{"formula": "Cs₂BaHg₂S₄", "sg": "C2/m, monoclinic", "xc": "PBEsol", "cell volume per atom [Å^3/atom]": 31.3}
{"formula": "HfZrTi6N8", "sg": "Fmmm", "xc": "r2SCAN", "cell volume per atom [Å^3/atom]": 10.2}
{"formula": "CuP2BiSe6", "sg": "R-3", "xc": "PET-OMAD-S+D3(BJ) (machine-learned potential)", "cell volume per atom [Å^3/atom]": 22.6, "measured": "CuP2BiSe6 (P-31c): volume 24.57 Å³/atom (293 K, diffraction)"}
{"formula": "Ba₅Ca", "sg": "P6̄2m, hexagonal", "xc": "r2SCAN", "cell volume per atom [Å^3/atom]": 61.4}
{"formula": "KBr", "sg": "R3m", "xc": "r2SCAN+D4", "cell volume per atom [Å^3/atom]": 35.8, "measured": "KBr (Fm-3m): volume 35.69 Å³/atom (diffraction)"}
{"formula": "MoAl", "sg": "Fd3̄m, cubic", "xc": "PBEsol", "cell volume per atom [Å^3/atom]": 14.7}
{"formula": "Hf3Sc3Ru4Ga2", "sg": "I4/mmm", "xc": "HISS", "cell volume per atom [Å^3/atom]": 17.1}
{"formula": "Sc₆Al₂N", "sg": "Fm3̄m, cubic", "xc": "r2SCAN", "cell volume per atom [Å^3/atom]": 19.4}
{"formula": "Sr₄SiGeF₁₆", "sg": "C2/m, monoclinic", "xc": "PET-MAD-S 1.6 (machine-learned potential)", "cell volume per atom [Å^3/atom]": 14.5}
{"formula": "Ge5Si", "sg": "P21/m", "xc": "HSE06", "cell volume per atom [Å^3/atom]": 22.4}
{"formula": "WPt₅", "sg": "R32, rhombohedral", "xc": "PBEsol", "cell volume per atom [Å^3/atom]": 15.0}
{"formula": "Rb2Cd2OS2", "sg": "P-1", "xc": "r2SCAN", "cell volume per atom [Å^3/atom]": 25.4}
{"formula": "LaZnGe", "sg": "Cmcm, orthorhombic", "xc": "PET-OMAD-S (machine-learned potential)", "cell volume per atom [Å^3/atom]": 22.4}
{"formula": "K₂Sr₂Ge₂O₇", "sg": "P3̄, trigonal", "xc": "LDA", "cell volume per atom [Å^3/atom]": 16.9}
{"formula": "Sn₂Si₃GeSe₁₂", "sg": "P1, triclinic", "xc": "PBEsol", "cell volume per atom [Å^3/atom]": 27.0}
{"formula": "nickel selenite", "sg": "Pnma, orthorhombic", "xc": "HSE06", "remark": "not the ground state", "cell volume per atom [Å^3/atom]": 11.0}
{"formula": "La2TaNbO8", "sg": "Cm", "xc": "HSE06", "cell volume per atom [Å^3/atom]": 13.6}
{"formula": "Sr₂Ca₃IrPd", "sg": "P1̄, triclinic", "xc": "PET-MAD-S 1.6 (machine-learned potential)", "cell volume per atom [Å^3/atom]": 30.8}
{"formula": "Ti₂CrZn", "sg": "P4/mmm, tetragonal", "xc": "PBEsol", "cell volume per atom [Å^3/atom]": 14.2}
{"formula": "BaAu₂SiS₂Se₂", "sg": "P2₁2₁2, orthorhombic", "xc": "r2SCAN", "cell volume per atom [Å^3/atom]": 26.3}
{"formula": "CoNi₄", "sg": "I4/m, tetragonal", "xc": "EAM (force field)", "cell volume per atom [Å^3/atom]": 11.5}
{"formula": "clinopyroxene CaZnGe2O6", "sg": "C2/c", "xc": "r2SCAN+SOC", "cell volume per atom [Å^3/atom]": 11.9, "measured": "volume 12.01 Å³/atom (298 K, diffraction)"}
{"formula": "RuRh3", "sg": "Pm-3m", "xc": "PBEsol", "cell volume per atom [Å^3/atom]": 13.5}
{"formula": "Fe₉Se₄S₄", "sg": "I4/mmm, tetragonal", "xc": "PBEsol", "remark": "doubtful", "cell volume per atom [Å^3/atom]": 14.4}